## trigonal Li2 Mg1 O8 P2 Sr1 [P-3, no. 147]
G0W0 with the Bethe-Salpeter equation (from r²SCAN) results
calculated G0W0+BSE optical gap: 8.55 eV
lowest direct exciton energy (G0W0+BSE): 8.57 eV
calculated electron–hole binding energy counted in the optical gap E_opt: 0.90 eV

## rhombohedral B6 Ba2 O12 Zn1 [R-3, no. 148]
G0W0 with the Bethe-Salpeter equation (from r²SCAN) results
remark: estimated for the indirect exciton, with the direct one at 7.22 eV
calculated G0W0+BSE optical gap: 6.64 eV

## olivine-type Mg2SiS4 [Pnma]
G0W0 with the Wannier-Mott model (from r²SCAN) results
remark: with the binding by the Wannier-Mott model
calculated G0W0+BSE optical gap: 4.74 eV

## AlPO4 [P-43n]
G0W0 with the Bethe-Salpeter equation (from r²SCAN) results
calculated G0W0+BSE optical gap: 8.14 eV
lowest direct exciton energy (G0W0+BSE): 8.14 eV
calculated electron–hole binding energy counted in the optical gap E_opt: 1.70 eV
lab value: AlPO4 (phase not stated): optical gap 8.1 eV

## cubic Ca1 H6 Mg1 Rb2 [Fm-3m, no. 225]
G0W0 with the Bethe-Salpeter equation (from r²SCAN) results
calculated G0W0+BSE optical gap: 5.34 eV
lowest direct exciton energy (G0W0+BSE): 5.35 eV
calculated electron–hole binding energy counted in the optical gap E_opt: 0.74 eV

## monoclinic Ca2 P2 S6 [P21/c, no. 14]
G0W0 with the Bethe-Salpeter equation (from r²SCAN) results
calculated G0W0+BSE optical gap: 4.41 eV
lowest direct exciton energy (G0W0+BSE): 4.45 eV
calculated electron–hole binding energy counted in the optical gap E_opt: 0.52 eV

## GaAl(PO4)2 [C2]
G0W0 with the Bethe-Salpeter equation (from r²SCAN) results
calculated G0W0+BSE optical gap: 7.68 eV
lowest direct exciton energy (G0W0+BSE): 7.68 eV
calculated electron–hole binding energy counted in the optical gap E_opt: 1.26 eV

## tetragonal potassium tetraperoxotantalate (K3Ta(O2)4) [I-42m, no. 121]
G0W0 with the Bethe-Salpeter equation (from r²SCAN) results
remark: estimated for the indirect exciton, with the direct one at 4.01 eV
calculated G0W0+BSE optical gap: 3.84 eV

## CaSO4 [I41/amd]
G0W0 with the Bethe-Salpeter equation (from r²SCAN) results
calculated G0W0+BSE optical gap: 8.72 eV
lowest direct exciton energy (G0W0+BSE): 8.72 eV
calculated electron–hole binding energy counted in the optical gap E_opt: 1.06 eV

## CsAgH2 [I-42d]
G0W0 with the Wannier-Mott model (from r²SCAN) results
remark: with the binding by the Wannier-Mott model
calculated G0W0+BSE optical gap: 3.52 eV

## tetragonal Be2 Ca1 N2 [I4/mcm, no. 140]
G0W0 with the Bethe-Salpeter equation (from r²SCAN) results
calculated G0W0+BSE optical gap: 3.13 eV
lowest direct exciton energy (G0W0+BSE): 3.15 eV
calculated electron–hole binding energy counted in the optical gap E_opt: 0.29 eV

## alpha-magnesium sulfate
G0W0 with the Bethe-Salpeter equation (from r²SCAN) results
calculated G0W0+BSE optical gap: 8.68 eV
lowest direct exciton energy (G0W0+BSE): 8.76 eV
calculated electron–hole binding energy counted in the optical gap E_opt: 1.01 eV

## monoclinic B5 Ba2 Li1 O10 [P21/m, no. 11]
G0W0 with the Bethe-Salpeter equation (from r²SCAN) results
remark: estimated for the indirect exciton, with the direct one at 6.87 eV
calculated G0W0+BSE optical gap: 6.58 eV

## orthorhombic Na1 Se4 Sr2 Y1 [Cmmm, no. 65]
G0W0 with the Bethe-Salpeter equation (from r²SCAN) results
calculated G0W0+BSE optical gap: 3.52 eV
lowest direct exciton energy (G0W0+BSE): 3.56 eV
calculated electron–hole binding energy counted in the optical gap E_opt: 0.24 eV

## monoclinic Ga1 Li1 O6 Si2 [P21/c, no. 14]
G0W0 with the Bethe-Salpeter equation (from r²SCAN) results
calculated G0W0+BSE optical gap: 7.42 eV
lowest direct exciton energy (G0W0+BSE): 7.44 eV
calculated electron–hole binding energy counted in the optical gap E_opt: 0.61 eV

## tetragonal Ag1 Br6 In1 Rb2 [I4/m, no. 87]
G0W0 with the Wannier-Mott model (from r²SCAN) results
remark: with the Wannier-Mott model standing in for that equation
calculated G0W0+BSE optical gap: 2.07 eV

## Zn2BeMoN4 [I-4]
G0W0 with the Bethe-Salpeter equation (from r²SCAN) results
remark: estimated for the indirect exciton, with the direct one at 3.18 eV
calculated G0W0+BSE optical gap: 2.84 eV

## cubic calcium hexafluorosilicate (CaSiF6) [Fm-3m, no. 225]
G0W0 with the Bethe-Salpeter equation (from r²SCAN) results
calculated G0W0+BSE optical gap: 10.83 eV
lowest direct exciton energy (G0W0+BSE): 10.83 eV
calculated electron–hole binding energy counted in the optical gap E_opt: 1.90 eV

## rhombohedral Cl6 Lu1 Y1 [R3, no. 146]
G0W0 with the Bethe-Salpeter equation (from r²SCAN) results
remark: estimated for the indirect exciton, with the direct one at 6.48 eV
calculated G0W0+BSE optical gap: 6.24 eV

## palmierite-type Ba3Nb2O8
G0W0 with the Bethe-Salpeter equation (from r²SCAN) results
calculated G0W0+BSE optical gap: 5.73 eV
lowest direct exciton energy (G0W0+BSE): 5.81 eV
calculated electron–hole binding energy counted in the optical gap E_opt: 0.90 eV

## orthorhombic Al1 Cl1 Se1 [Pnnm, no. 58]
G0W0 with the Bethe-Salpeter equation (from r²SCAN) results
calculated G0W0+BSE optical gap: 5.29 eV
lowest direct exciton energy (G0W0+BSE): 5.36 eV
calculated electron–hole binding energy counted in the optical gap E_opt: 0.52 eV

## tetragonal barium calcium tungstate (Ba2CaWO6) [I4/m, no. 87]
G0W0 with the Bethe-Salpeter equation (from r²SCAN) results
calculated G0W0+BSE optical gap: 3.79 eV
lowest direct exciton energy (G0W0+BSE): 3.80 eV
calculated electron–hole binding energy counted in the optical gap E_opt: 0.96 eV
lab value: band gap 3.6 eV (powder, diffuse reflectance)

## rhombohedral barium nitride hydride (Ba2NH) [R-3m, no. 166]
G0W0 with the Bethe-Salpeter equation (from r²SCAN) results
remark: estimated for the indirect exciton, with the direct one at 1.88 eV
calculated G0W0+BSE optical gap: 1.61 eV

## α-gallium phosphate [P3121, no. 152]
G0W0 with the Bethe-Salpeter equation (from r²SCAN) results
remark: estimated for the indirect exciton, with the direct one at 7.46 eV
calculated G0W0+BSE optical gap: 7.33 eV
lab value: band gap 7.1 eV